Simulation summary

Task: estimate the DD-r²SCANH with spin-orbit coupling result for barium rhodium hydride (Ba$_{2}$RhH$_{5}$) [Pmn2$_{1}$].
Answer: calculated bandgap 1.57 eV

Task: estimate the HSE result for the Ra-Sn compound RaSn$_{2}$ [P-3m1].
Answer: calculated bandgap 0.31 eV

Q: What does HSE give for barium beryllium fluoride (BaBeF$_{4}$) [I4$_{1}$/a]?
A: The calculated bandgap is 9.83 eV.

Task: estimate the r²SCAN result for the Ce-Mn-Fe compound Ce$_{2}$MnFe$_{3}$ [R-3m].
Answer: calculated bandgap 0.00 eV

Q: What does r²SCAN+rVV10 give for Ag$_{2}$PO$_{3}$ [P-31m]?
A: The calculated bandgap is 1.50 eV.

Q: What does r²SCAN give for yttrium cobalt carbide (YCoC) [P4$_{2}$/mmc]?
A: The calculated bandgap is 0.00 eV.
As measured, it has a band gap of 0 eV (a metal, no gap).

Q: What does HSE give for beta-NaFeO2-type LiGaSe$_{2}$?
A: The calculated bandgap is 3.26 eV.
When it is measured, the band gap is 3.34 eV (single crystal, 298 K).

Q: What does HSE give for TeOBrCl$_{3}$ [P1]?
A: The calculated bandgap is 2.85 eV.

Task: estimate the HSE result for LuBi$_{2}$O$_{4}$Cl [P4/mmm].
Answer: calculated bandgap 2.45 eV

Q: What does GW (G0W0@r²SCAN) give for strontium bismuth telluride (SrBi$_{2}$Te$_{4}$) [R-3m] (start: r²SCAN)?
A: The calculated bandgap is 1.42 eV.

Q: What does HSEsol give for CuCdBS$_{3}$ [Cc]?
A: The calculated bandgap is 2.95 eV.

Q: What does r²SCAN give for the Li-Ca-Ni compound Li$_{2}$CaNi$_{9}$ [R-3m]?
A: The calculated bandgap is 0.00 eV.

Task: estimate the r²SCAN+rVV10 result for Tb2O2S [P-3m1] (remark: 4f levels left out).
Answer: calculated bandgap 3.32 eV

Task: estimate the HSEsol result for YHSe [P6$_{3}$/mmc].
Answer: calculated bandgap 2.60 eV

Q: What does r²SCAN+U give for Cr$_{2}$O$_{3}$(AsO$_{4}$) [P1]?
A: The calculated bandgap is 1.26 eV.

Q: What does HSEsol give for indium chloride (InCl) [Pm-3m]?
A: The calculated bandgap is 1.48 eV.

Task: estimate the r²SCAN result for iridium telluride (IrTe$_{2}$) [P-3m1] (NM calculation).
Answer: calculated bandgap 0.00 eV
In experiments on IrTe2 (C2/m), the band gap is 0 eV (a metal, no gap).

Task: estimate the vdW-DF3-opt2 result for indium selenide (InSe) [I-42d].
Answer: calculated bandgap 1.09 eV
As measured, InSe (ε and β) has a band gap of 1.25 eV (298 K, direct, approximate).

Q: What does r²SCAN give for europium silver phosphide (EuAgP) [P6$_{3}$/mmc]?
A: The calculated bandgap is 0.00 eV.

Q: What does PBE0 give for the Na-Au-Tl compound NaAuTl [Cmcm]?
A: The calculated bandgap is 0.00 eV.

Task: estimate the r²SCAN+U result for FeHPO$_{3}$ [Pnma].
Answer: calculated bandgap 3.51 eV

Q: What does r²SCAN give for the Sc-Ru-Ir compound Sc$_{2}$RuIr [Fm-3m]?
A: The calculated bandgap is 0.00 eV.

Task: estimate the HSE result for ScBr$_{2}$F [Immm].
Answer: calculated bandgap 3.93 eV

Task: estimate the HSE result for Ca$_{2}$ZrTeO$_{6}$ [P2$_{1}$].
Answer: calculated bandgap 4.12 eV

Task: estimate the HSE result for Na4PdS3 [Immm].
Answer: calculated bandgap 0.99 eV

Task: estimate the HSE result for foordite SnNb$_{2}$O$_{6}$.
Answer: calculated bandgap 2.66 eV
As measured, it has an optical gap of 2.3 eV (powder, diffuse reflectance).

Q: What does r²SCAN+rVV10 give for KPbNbTcO$_{6}$ [Ima2]?
A: The calculated bandgap is 0.00 eV.

Q: What does GGA-PBE give for nickel sulfide (NiS) [P4$_{2}$/m]?
A: The calculated bandgap is 0.00 eV.
As measured, NiS (hexagonal NiAs-type, low-temperature phase, P63/mmc) has a band gap of 0.15 eV (single crystal, optical reflectivity).

Task: estimate the HSE result for copper niobium iodide (CuNbI$_{6}$) [P-1].
Answer: calculated bandgap 0.72 eV

Task: estimate the HSE result for lutetium magnesium sulfide (Lu$_{2}$MgS$_{4}$) [Fd-3m].
Answer: calculated bandgap 2.89 eV

Task: estimate the DD-r²SCANH with spin-orbit coupling result for barium calcium molybdenum oxide (BaCaMo$_{2}$O$_{8}$) [P-3m1].
Answer: calculated bandgap 8.07 eV

Task: estimate the HSE result for Li$_{8}$Sb$_{2}$O$_{8}$(O$_{2}$) [Pc].
Answer: calculated bandgap 3.75 eV